Q: What does GGA-PBE give for ferrite (iron) (+3% (001) biaxial strain)?
A: The net magnetic moment is 2.32 μB/atom.
As measured, unstrained Fe (Im-3m) has a saturation moment per atom of 2.22 μB (magnetization).

Q: What does LDA (VWN) give for monoclinic Mg5Zn (P2/m)?
A: The calculated band gap is 0.00 eV.